At the hybrid DFT (HSE06) level, PtGeS in P2_13 shows a HSE06 minimum same-k energy spacing from the lowest conduction band to the next near the conduction band minimum (up to 5 eV) of 0.03 eV.
According to HSE06+D3, Sb2OSeS in P-1 (remark: without LO-TO splitting) has an ω_max(Γ) of 642 cm⁻¹.
At the r2SCAN+U level, TiAlBeO4 in Pnma shows a V/N of 9.1 Å3/atom.
At the DFT (r2SCAN) level, Ca4HoO10B3 in Cm shows a shear modulus μ of 45 GPa and a Young's modulus E of 120 GPa.
According to DFT (r2SCAN), a (010)-oriented surface of orthorhombic SnSrO3 in Pnma has a surface energy of 1.42 J/m^2.
At the DFT (r2SCAN) level, Ni2LiP2 in I4/mmm shows a V/N of 12.7 Å3/atom. Measurements on it find a volume of 13.04 Å³/atom (diffraction).
According to DFT (r2SCAN), Sr4Mg8In3Ga3Al2N16 in Pm has a calculated energy band gap of 1.91 eV.
At the DFT (r2SCAN) level, SnFe3 in Pm-3m shows a mass per unit volume of 8.49 g cm⁻³, a formation energy with respect to competing phases of 92 meV atom⁻¹, an E_coh of 4.22 eV/atom and a N(EF) of 0.39 per eV per atom.
According to DFT (r2SCAN), TaSbO5 in P-1 has a r2SCAN-calculated ε_inf of 4.45.
According to DFT (r2SCAN), TiGaScMgO6 in R3 has a compression modulus of 193 GPa.
According to DFT (r2SCAN), Pd3S in Cmcm has a λ × mean-squared phonon energy from r2SCAN (SOC correction included, if any) of 72 meV² and an ωln of 12.6 meV.
According to HSEsol, GaAs has a high-frequency relative permittivity of 10.84, a frequency of the lowest-lying optic mode at the zone centre of 275 cm⁻¹ and a highest zone-centre vibrational frequency including the LO shift of 297 cm⁻¹. Experiment gives GaAs (F-43m) an electronic permittivity of 10.9 (cubic).
At the r2SCAN+rVV10 level, CsIn2SbAs in Pmmn shows a V/N of 33.8 Å3/atom.
According to r2SCAN+D4, ZrSiTe in P4/nmm has a ΔEf of -0.91 eV/atom.
At the DFT (r2SCAN) level, NiAs-type MgSe shows a calculated energy band gap of 3.11 eV. In experiments on MgSe (zinc blende, F-43m), the band gap is 4.05 eV (300 K).
At the DFT (r2SCAN) level, delafossite CuRhO2 in R-3m shows a compression modulus of 184 GPa.